DFT results

formula & space group & system & method & theoretical bandgap [eV] & experimental value \\
\hline
Y5Cd & P4/mmm & - & DFT-r2SCAN & 0.00 & - \\
YZrGe & I4/mmm & - & DFT-HSE06 & 0.00 & - \\
(001)-oriented GdFeO3-type bismuth manganite surface & - & 8.1 Å thick film & r2SCAN+rVV10 & 0.00 & bulk BiMnO3 (monoclinic distorted perovskite, C2/c): band gap = 0.9 eV (powder, soft X-ray emission and absorption) \\
(001)-oriented IrIn2O6 surface & Pnnm & 13.1 Å thick film & DFT-HSE06 & 0.00 & - \\